First-principles data

When Ta2TeO8 (C2/m) is calculated with r2SCAN shifted to the HSE06 gap, the long-wavelength refractive index is 1.90, the clamped-ion dielectric permittivity ε(∞) is 3.60, the RI at 589 nm is 1.93, the static electronic birefringence is 0.107, the optical birefringence at 589 nm is 0.117 and the Abbe number (νd) is 36.
When C14H10CdN12S2 (P2_1/c) is calculated with r2SCAN+rVV10 shifted to the HSE06 gap, the long-wavelength refractive index is 1.85, the clamped-ion dielectric permittivity ε(∞) is 3.43, the RI at 589 nm is 1.91, the static electronic birefringence is 0.413, the optical birefringence at 589 nm is 0.451 and the Abbe number (νd) is 21.
We ran r2SCAN+rVV10 shifted to the HSE06 gap on Cs(NH3)OH (C2/m) and found that its long-wavelength refractive index is 1.59, its clamped-ion dielectric permittivity ε(∞) is 2.53, its RI at 589 nm is 1.61, its static electronic birefringence is 0.011, its optical birefringence at 589 nm is 0.013 and its Abbe number (νd) is 52.
We ran r2SCAN+rVV10 shifted to the HSE06 gap on RbNaLiP (R3m) and found that its long-wavelength refractive index is 2.50, its clamped-ion dielectric permittivity ε(∞) is 6.25, its RI at 589 nm is 2.79, its static electronic birefringence is 0.077, its optical birefringence at 589 nm is 0.650 and its photon energy at which the direct absorption coefficient reaches 1 μm⁻¹ is 0.71 eV.
When SrSn3I8 (R-3m) is calculated with r2SCAN+rVV10 shifted to the HSE06 gap, the long-wavelength refractive index is 2.41, the clamped-ion dielectric permittivity ε(∞) is 5.79, the RI at 589 nm is 2.62, the static electronic birefringence is 0.054, the optical birefringence at 589 nm is 0.071 and the photon energy at which the direct absorption coefficient reaches 1 μm⁻¹ is 2.87 eV.
In experiments on PbClF (P4/nmm), the refractive index is 2.15 (single crystal, at 420 nm). When lead chloride fluoride (Pnma) is calculated with r2SCAN shifted to the HSE06 gap, the long-wavelength refractive index is 2.04, the clamped-ion dielectric permittivity ε(∞) is 4.16, the RI at 589 nm is 2.10, the static electronic birefringence is 0.029, the optical birefringence at 589 nm is 0.029 and the Abbe number (νd) is 26.
When Cd2Sn3O8 (C2/m) is calculated with r2SCAN shifted to the HSE06 gap, the long-wavelength refractive index is 1.93, the clamped-ion dielectric permittivity ε(∞) is 3.71, the RI at 589 nm is 1.97, the static electronic birefringence is 0.040, the optical birefringence at 589 nm is 0.038 and the Abbe number (νd) is 25.
Experimentally, HC(NH2)2SnI3 (Amm2) has an electronic permittivity of 8 (film, doped, Drude-Lorentz fit of mid-infrared reflectance near 1710 cm-1). When alpha-HC(NH2)2SnI3 (Amm2) is calculated with r2SCAN shifted to the HSE06 gap + SOC, the long-wavelength refractive index is 2.57, the clamped-ion dielectric permittivity ε(∞) is 6.60, the RI at 589 nm is 2.93, the static electronic birefringence is 0.109, the optical birefringence at 589 nm is 0.124 and the photon energy at which the direct absorption coefficient reaches 1 μm⁻¹ is 0.92 eV.
We ran r2SCAN shifted to the HSE06 gap on AcAlV2O8 (P-3m1) and found that its long-wavelength refractive index is 1.95, its clamped-ion dielectric permittivity ε(∞) is 3.81, its RI at 589 nm is 2.00, its static electronic birefringence is 0.007, its optical birefringence at 589 nm is 0.002 and its Abbe number (νd) is 29.
When C12H8Br2O (Ccc2) is calculated with r2SCAN+rVV10 shifted to the HSE06 gap, the long-wavelength refractive index is 1.82, the clamped-ion dielectric permittivity ε(∞) is 3.32, the RI at 589 nm is 1.88, the static electronic birefringence is 0.389, the optical birefringence at 589 nm is 0.440 and the Abbe number (νd) is 21.
When PbInBr3 (P21/m) is calculated with r2SCAN shifted to the HSE06 gap + SOC, the long-wavelength refractive index is 2.34, the clamped-ion dielectric permittivity ε(∞) is 5.46, the RI at 589 nm is 2.59, the static electronic birefringence is 0.098, the optical birefringence at 589 nm is 0.137 and the photon energy at which the direct absorption coefficient reaches 1 μm⁻¹ is 2.41 eV.
We ran r2SCAN+rVV10 shifted to the HSE06 gap on Sr4RhBr5 (C2/m) and found that its long-wavelength refractive index is 2.35, its clamped-ion dielectric permittivity ε(∞) is 5.52, its RI at 589 nm is 2.49, its static electronic birefringence is 0.334, its optical birefringence at 589 nm is 1.204 and its photon energy at which the direct absorption coefficient reaches 1 μm⁻¹ is 1.36 eV.
When CsNb4Br11 (Pmma) is calculated with r2SCAN+rVV10 shifted to the HSE06 gap, the long-wavelength refractive index is 2.60, the clamped-ion dielectric permittivity ε(∞) is 6.75, the RI at 589 nm is 2.45, the static electronic birefringence is 0.500, the optical birefringence at 589 nm is 0.549 and the photon energy at which the direct absorption coefficient reaches 1 μm⁻¹ is 1.28 eV.
When Rb2Ba3Cu2Sb2S10 (C2/m) is calculated with r2SCAN+rVV10 shifted to the HSE06 gap, the long-wavelength refractive index is 2.38, the clamped-ion dielectric permittivity ε(∞) is 5.66, the RI at 589 nm is 2.57, the static electronic birefringence is 0.263, the optical birefringence at 589 nm is 0.322 and the photon energy at which the direct absorption coefficient reaches 1 μm⁻¹ is 2.39 eV.
We ran r2SCAN+U shifted to the HSE06 gap on AcMnGeO5 (C2/c) and found that its long-wavelength refractive index is 1.95, its clamped-ion dielectric permittivity ε(∞) is 3.79, its RI at 589 nm is 1.99, its static electronic birefringence is 0.185, its optical birefringence at 589 nm is 0.208 and its Abbe number (νd) is 33.
We ran r2SCAN shifted to the HSE06 gap on NaErP4O12 (P2_1/c) and found that its long-wavelength refractive index is 1.60, its clamped-ion dielectric permittivity ε(∞) is 2.56, its RI at 589 nm is 1.61, its static electronic birefringence is 0.029, its optical birefringence at 589 nm is 0.030 and its Abbe number (νd) is 81.